Calculated properties

formula & space group & case & experiment & theory & remark & result \\
\hline
BaO3Sr2 & P-3m1 & P3m1 site ordering, fraction of unlike pairs = 33% & - & rigid-ion Morse (force field) & - & volume 18.2 Å³ per atom \\
SnCd2Se2Te & Immm & - & - & MACE-MPA-0 (machine-learned potential) & - & lowest optical phonon at the zone centre (negative if imaginary) -42.18 cm⁻¹ \\
Ge3HfO8 & Immm & under uniaxial strain of +1.5% in the [010] direction & - & PBEsol & - & volume 10.3 Å³ per atom \\
C2InNb & P6_3mc & - & - & PET-OMAD-S (machine-learned potential) & - & bulk modulus 143 GPa \\
C2HfZr & P4/mmm & under uniaxial strain of +1% in the [001] direction & - & PBE & - & density of states within about 0.2 eV of the Fermi level 0.141 states/eV per atom; energy relative to the unstrained cell 1.669 meV/atom; uniaxial stress, positive in tension 4.205 GPa \\
Re3Fe3Pt2 & Amm2 & -3% uniaxial strain along [001] & - & PBE & - & net magnetic moment 0.46 μB per atom \\
NbO10TaV2 & P4 & +1.12% [100]/[001] shear strain & - & PBEsol & - & energy relative to the unstrained cell 0.209 meV/atom; shear stress 0.442 GPa \\
AlCMoTi & P-6m2 & under 8 GPa pressure & - & MACE-MPA-0 (machine-learned potential) & - & volume 13.0 Å³ per atom \\
MgCdZn2O4 & Pmm2 & -2% biaxial strain in the (100) plane & - & LDA & - & longest distance from O to its first shell of neighbours 2.154 Å; strain normal to the (100) plane 2.217 % \\
Ca2HN & P-3m1 & +4.5% [11-20]/[1-100] shear strain & - & PW91 & - & computed band gap 1.65 eV \\
CdMgO6Sn2 & R3 & under uniaxial strain of +4.5% in the [0001] direction & - & r2SCAN & - & volume 12.5 Å³ per atom \\
CdSiS3 & - & sheet & - & LDA & - & density of states within about 0.2 eV of the Fermi level 0.322 states/eV per atom \\
In4P3N & P-43m & - & - & SevenNet-l3i5 (machine-learned potential) & - & shear modulus (Hill average) 27.28 GPa; Young's modulus (Hill average) 71.11 GPa; elastic constant C11 86.18 GPa; elastic constant C12 47.41 GPa; elastic constant C44 34.29 GPa; Poisson's ratio (Hill average) 0.304 \\
LaO6Y3 & R3 & - & - & PBEsol & - & volume 14.9 Å³ per atom \\
δ-CW & - & under 4 GPa pressure & CW (P-6m2) at ambient pressure: volume = 10.38 Å³/atom (300 K, diffraction) & PET-MAD-S 1.6 (machine-learned potential) & - & volume 10.4 Å³ per atom \\
MoS4W & P-6m2 & - & - & PBE+D3(BJ) & - & mean electron effective mass 0.55 electron masses \\
BaCaHf2O6 & I-42m & - & - & MACE-MPA-0+D3(BJ) (machine-learned potential) & - & lowest optical phonon at the zone centre (negative if imaginary) -104.2 cm⁻¹ \\
hexagonal CNa2O3 & - & under biaxial strain of +1.5% in the (0001) plane & - & RPBE+D3 & - & computed smallest direct gap 3.451 eV \\
Pb4SeTe3 & Pm-3m & under uniaxial strain of -1% in the [110] direction & - & GFN1-xTB (tight binding) & - & energy relative to the unstrained cell 0.455 meV/atom; uniaxial stress, positive in tension -0.540 GPa \\
cubic perovskite O3SnSr & - & - & O3SnSr (Pnma): volume = 13.07 Å³/atom (diffraction) & r2SCAN & - & volume 13.5 Å³ per atom \\
Br6Ge2Hg & P-3m1 & - & - & rVV10 & - & volume 30.1 Å³ per atom \\
rutile HfO2 & P42/mnm & - & - & PW91 & doubtful: it includes the strain energy of another functional's geometry & energy relative to the fluorite structure -50.61 meV/atom \\
orthorhombic Cl2Pb & - & - & volume = 25.91 Å³/atom (diffraction) & SevenNet-l3i5 (machine-learned potential) & - & volume 28.2 Å³ per atom \\
O6PbSr2Ti & P4/mmm & under 6 GPa pressure & - & SevenNet-l3i5 (machine-learned potential) & - & volume 13.4 Å³ per atom \\
CsLaS2 & R-3m & under biaxial strain of +2% in the (0001) plane & - & PBE & without LO-TO splitting & highest zone-center phonon frequency 230 cm⁻¹ \\
N3NbTa2 & P-62m & - & - & PBE & - & lowest optical phonon at the zone centre (negative if imaginary) 179.0 cm⁻¹ \\
Co6O13Sr4 & Fmm2 & - & - & r2SCAN & - & net magnetic moment 0.00 μB per atom \\
Zn2ScAl3O8 & Cm & - & - & MACE-MPA-0+D3(BJ) (machine-learned potential) & - & volume 10.4 Å³ per atom \\
NaKNb2O6 & R3 & - & - & SevenNet-l3i5 (machine-learned potential) & - & volume 13.4 Å³ per atom \\
InAl3As4 & P-4m2 & - & - & r2SCAN+D3(BJ) & - & computed band gap 1.57 eV \\
Fe2PBr & R3m & - & - & SevenNet-l3i5 (machine-learned potential) & - & volume 17.0 Å³ per atom \\
Mg6CdZnO8 & C2/m & +2.25% uniaxial strain along [100], other dimensions held & - & PBE & - & hole mass (harmonic mean over directions) 1.048 m_e; energy relative to the unstrained cell 4.442 meV/atom; uniaxial stress, positive in tension 6.489 GPa \\